DFT results

Within r2SCAN meta-GGA, Ba3Er2O5I2 (I4/mmm) (remark: 4f moments left out) is found to have a net moment of 0.00 μB/atom. the Y4CuTe3 (01-18) surface (R-3m) was studied in r²SCAN+rVV10, where its surface energy equals 0.73 J/m2. Within r2SCAN meta-GGA, Mg15Si (P-6m2) is found to have a net moment of 0.00 μB/atom. TlNi3S3 (R-3) was studied in r²SCAN+rVV10, where its calculated band gap equals 0.00 eV. Within r2SCAN meta-GGA, CaHf2OsIr2 (P-3m1) is found to have a net moment of 0.00 μB/atom. the HfZrN (10-13) surface (P3m1) was studied in r2SCAN meta-GGA, where its surface energy equals 2.13 J/m2. Within r2SCAN meta-GGA, Ni5Zn2Sb (I4/mmm) is found to have a net moment of 0.00 μB/atom. Zr4BN (Imma) (compare: mixture) was studied in BEEF-vdW against the same mixture relaxed again, where its energy in BEEF-vdW above the mixture of its competing phases equals 61 meV per atom. the NaGa2Ge2 (0 0 1) surface (Imm2) was studied in r²SCAN+rVV10, where its surface energy equals 0.78 J/m2. In the lab, TiAl3 (tetragonal, I4/mmm) shows a density of 3.37 g/cm³. Within r2SCAN meta-GGA, titanium trialuminide (I4/mmm) is found to have a density of 3.43 g/cm³, an energy above competing phases of -68 meV/atom, a cohesive energy of 4.30 eV/atom and a states at Fermi level of 0.31 per eV per atom. As measured, SnSe (Pnma) has an electronic permittivity of 16 (single crystal, along c, 295 K, far-infrared reflectance). Within r2SCAN meta-GGA, α-tin monoselenide (Pnma) is found to have an electronic permittivity of 15.03. A neutral In-site vacancy in BaInP (Pnma) (In-rich growth conditions) was studied in r2SCAN meta-GGA, where its defect formation energy equals 0.87 eV. the holmium stannate (1 1 1) surface (Fd-3m) was studied in r2SCAN meta-GGA (remark: may be polar), where its surface energy equals 1.63 J/m2. CdZnSn2As4 (I-4) was studied in r2SCAN meta-GGA, where its bulk modulus equals 58 GPa. Fe2Ga (Pnma) was studied in r2SCAN meta-GGA, where its volume equals 12.4 Å³/atom. Within HSE06 hybrid DFT, Mg2Cd3Se5 (Cmc21) is found to have a calculated band gap of 2.41 eV.